C18H12N4O4 (P-1): calculated and measured properties

### Volume
| source | value | notes |
|---|---|---|
| r²SCAN+rVV10 | 9.4 Å³/atom | calculated |
| expt. | 10.31 Å³/atom | 298 K, diffraction |